NbTaO₅ [Pm, No. 6], at 10 GPa by PET-OMAD-S (machine-learned potential) => average volume per atom 12.1 Å3/atom
Re₂U [P6₃/mmc, No. 194], under uniaxial strain of +3% in the [0001] direction by r²SCAN => average volume per atom 18.0 Å3/atom [lab value: unstrained Re2U (P63/mmc): volume 18.24 Å³/atom (diffraction)]